DFT results

formula, symmetry, case, method, remark, result, experiment
Mg3Zn3S4Se2, Cm, "neutral S monovacancy (V_S) (site 2 of 4), 36-atom cell, from the pure elements", LDA, doubtful: it includes the strain energy of another functional's geometry, defect formation energy 4.27 eV, -
Zr4Co7Ge6, Im-3m, "Al on the Co site (Al_Co) (6-fold site), 1 in 14", rMS-RPBEl, -, average DOS within approximately ±0.4 eV of the Fermi level 0.643 states/eV per atom, -
Ti6PdSn, Pm-3, -, r²SCAN+rVV10, -, average DOS within approximately ±0.4 eV of the Fermi level 1.103 states/eV per atom, -
SrBi2O6, P-31m, "Ru substituting for Bi, 25% Ru", DD-RSH-CAM, -, calculated widest gap in the density of states around EF 3.535 eV; calculated gap between the highest occupied and lowest unoccupied levels 3.535 eV; cell spin magnetic moment 3 μ_B; maximum local spin moment 2.026 μ_B, undoped SrBi2O6 (P-31m): optical gap 1.93 eV (diffuse reflectance)
CuGePSe(11-20) slab, R3m, 13.4 Å film, HSE06, doubtful, calculated smallest direct gap 0.579 eV, -
Pd4Cu3Sn2, C2/m, "(001) surface, 15.9 Å film", r²SCAN+SOC, -, average DOS within approximately ±0.2 eV of the Fermi level 0.384 states/eV per atom, -
TaMoN(110) slab, P4/nmm, 6.5 Å film, HSE12s, -, work function 3.79 eV, -
La5Ag2Sb, I4/mcm, "neutral Ag vacancy, 32-atom cell, from the pure elements", PET-OMat-S (machine-learned potential), -, defect formation energy 1.03 eV, -
WMoS2Se2, P2/m, -, optB86b-vdW, -, calculated smallest direct gap 1.368 eV, "WMoS2Se2 (alloy, P63/mmc): optical gap 1.74 eV (nanostructure, UV-Vis absorbance)"
Cd3SeTe2, P-4m2, "I on the Te site (I_Te) (site 2 of 3), 1 in 8", r²SCAN, -, substitution energy 0.93 eV, -
CdSnZn2Te4(100) slab, I-4, 16.3 Å film, HISS+SOC, -, conduction band minimum below the vacuum level 4.19 eV, -
Hf2Si, I4/mcm, "Nb on the Hf site (Nb_Hf), 25% Nb", SCAN, -, average DOS within approximately ±0.4 eV of the Fermi level 0.432 states/eV per atom, -
Ga8TeSe4S3, P3m1, "Sn substituting for Ga (site 1 of 8), 1 in 24", r²SCAN+D3(BJ), -, substitution energy 1.70 eV, -
Y2Ta2C3, C2/m, "(001) surface, 16.3 Å film", OFR2, doubtful: it includes the strain energy of another functional's geometry, surface energy γ 1.90 J m⁻², -
Ru6Pt, R-3m, "(11-20) surface, 5.4 Å film", r²SCAN+SOC, -, average DOS within approximately ±0.2 eV of the Fermi level 1.260 states/eV per atom, -
La2Pd3AuP4, P-4m2, "neutral antisite P on the Au sublattice (P_Au), 40-atom cell, from the pure elements", r²SCAN+SOC, doubtful: it includes the strain energy of another functional's geometry, defect formation energy 1.05 eV, -
ordered Bi2Se0.5Te2.5, P2/m, -, r²SCAN+D3(BJ), -, average distance between Bi and its 6 nearest neighbours 3.114 Å, -
ZnTe, Pmmn, "In on the Zn site (In_Zn) (site 1 of 2), 1 in 12", PBEsol, -, unit cell dimension a 4.305 Å; lattice constant b 13.47 Å; c lattice constant 6.438 Å; ⟨d⟩ from the doped site to its 4 NNs 2.880 Å; volumetric strain based on volume per atom 2.073 %, -
SiO2, C2/c, "Nb substituting for Si (site 1 of 2), 1 in 18", PBEsol, -, cell spin magnetic moment 1 μ_B; maximum local spin moment 0.442 μ_B, -
wurtzite-stannite Cu2ZnSiS4, -, "Ni on the Zn site (Ni_Zn), 1 in 4", HSE06, -, calculated widest gap in the density of states around EF 1.502 eV; calculated gap between the highest occupied and lowest unoccupied levels 1.502 eV; cell spin magnetic moment 2 μ_B; maximum local spin moment 1.589 μ_B, "undoped Cu2ZnSiS4 (orthorhombic, wurtzite-derived, Pmn21): band gap 3.04 eV"
LaY4Se5, R-3m, "neutral Se monovacancy (V_Se) (site 2 of 3), 30-atom cell, from the pure elements", r²SCAN, -, defect formation energy 4.28 eV, -
Ti3Sn, Pm-3m, "Sc substituting for Ti, 1 in 24", PBEsol, -, substitution energy -0.04 eV, -
GeF2, P212121, "Cu substituting for Ge, 1 in 8", LDA+U, -, cell spin magnetic moment 1 μ_B; maximum local spin moment 0.728 μ_B, -
Be2SnGeP4, I-4, -, PBEsol, -, unit cell dimension a 5.276 Å; c lattice constant 10.62 Å; mass per unit volume 3.745 g cm⁻³; avg. NN distance rNN 2.229 Å; average distance between Be and its 4 nearest neighbours 2.174 Å, -
BaAg2HfSe4, I222, "(100) surface, 10.0 Å film", r²SCAN, -, conduction band minimum below the vacuum level 4.76 eV, -
Au7Cu2(10-10) slab, P-62m, 13.3 Å film, r²SCAN, -, surface energy γ 1.12 J m⁻², -
LaAu2Ge2, P4/nmm, "neutral La vacancy, 40-atom cell, from the pure elements", HSE06, doubtful: it includes the strain energy of another functional's geometry, defect formation energy 4.63 eV, -
Cd7S2Se3Te2, Cm, "I on the Te site (I_Te) (site 1 of 2), 1 in 6", PBEsol, -, substitution energy 0.19 eV, -
Cd6SSe3Te2, Pm, -, LMBJ, -, calculated widest gap in the density of states around EF 1.295 eV; calculated gap between the highest occupied and lowest unoccupied levels 1.295 eV, -
Ag2CdGeSe3Te, Cm, "(010) surface, 8.4 Å film", GAM, doubtful: it includes the strain energy of another functional's geometry, surface energy γ 0.21 J m⁻², -
BiPO4, Cmcm, -, HSE06, -, heat of formation -1.98 eV atom⁻¹, "BiPO4 (monoclinic, P21/c): formation enthalpy -1173 kJ/mol"
Zr6CO2, P-31m, -, LDA, -, average DOS within approximately ±0.2 eV of the Fermi level 0.933 states/eV per atom, -